{"formula": "Co1 O6 Sr2 W1", "sg": "Fm-3m", "xc": "WC", "average DOS within approximately ±0.2 eV of the Fermi level [states/eV per atom]": 0.432, "spin polarisation of the electronic states near the Fermi level [%]": -94.70, "highest spin magnetic moment among all atomic sites [Bohr magnetons]": 2.565, "experimental value": "Co1 O6 Sr2 W1 (P21/c): ordered moment 2.35 μB (powder, for Co, 4 K, neutron diffraction)"}
{"formula": "Hf1 Pt2 Y1", "sg": "P4/mmm", "xc": "r2SCAN meta-GGA", "volume per atom [Å^3/atom]": 19.8}
{"formula": "Sc2NbAs3", "sg": "I4/mmm", "xc": "DFT-LDA", "remark": "doubtful: it includes the strain energy of another functional's geometry", "E_form [eV/atom]": -1.09}
{"formula": "In1 N1", "case": "+1.5% biaxial strain in the (0001) plane", "xc": "PET-OMat-S (machine-learned potential)", "volume per atom [Å^3/atom]": 16.4, "experimental value": "unstrained In1 N1 (P63mc): volume 15.39 Å³/atom (diffraction)"}